{"compound": "(112) RbScSiO₄ surface", "space_group": "I-4", "method": "DFT (r2SCAN)", "E_surf [J/m²]": 1.1}
{"compound": "B1 ZrC", "method": "DFT (r2SCAN)", "V/N [Å³ per atom]": 13, "lab value": "volume = 12.98 Å³/atom (298 K, diffraction)"}
{"compound": "P-4m2 AlInAs₂ (100) [zincblende (110)] with a F-43m CdSe (110) overlayer", "method": "r2SCAN+rVV10 with HSE06 band edges", "E_v(film) - E_v(substrate) [eV]": -0.804, "E_c(film) - E_c(substrate) [eV]": -0.812}
{"compound": "Fd-3m Si(100) on P63/m Si3N4(10-10), fit 2", "method": "r2SCAN+rVV10 with HSE06 band edges", "E_v(film) - E_v(substrate) [eV]": 2.29, "E_c(film) - E_c(substrate) [eV]": -2.39, "lab value": "the interface of Si with Si3N4 (amorphous): valence band offset = 1.95 eV (in size, film, (001) face, face is that of the Si substrate), conduction band offset = 2.1 eV (Si3N4's edge is the higher, film, approximate, polycrystalline Si gate)"}
{"compound": "film of Fm-3m ZrN (100) on Fm-3m TiN (100)", "method": "r2SCAN+rVV10", "separation work [J/m²]": 1.33, "smallest cross-interface atomic separation [Å]": 2.28, "work function of the film minus that of the substrate [eV]": -0.602}
{"compound": "CaBe₂N₂", "space_group": "I4/mcm", "method": "DFT (PBEsol)", "bulk elastic modulus [GPa]": 118}
{"compound": "GaSb/In0.625Al0.125Ga0.25As on GaSb(001)", "method": "HSE06 + SOC", "E_c(second layer) - E_c(first layer) [eV]": -0.715, "E_v(first layer) - E_v(second layer) [eV]": 0.492, "calculated E_g(first layer) [eV]": 0.589, "calculated E_g(second layer) [eV]": 0.366}
{"compound": "6H SiC (0001)A with a P6₃mc AlN (0001)B overlayer, lattice match 3", "method": "r2SCAN+rVV10 with HSE06 band edges", "E_v(film) - E_v(substrate) [eV]": -2.45, "E_c(film) - E_c(substrate) [eV]": 0.283}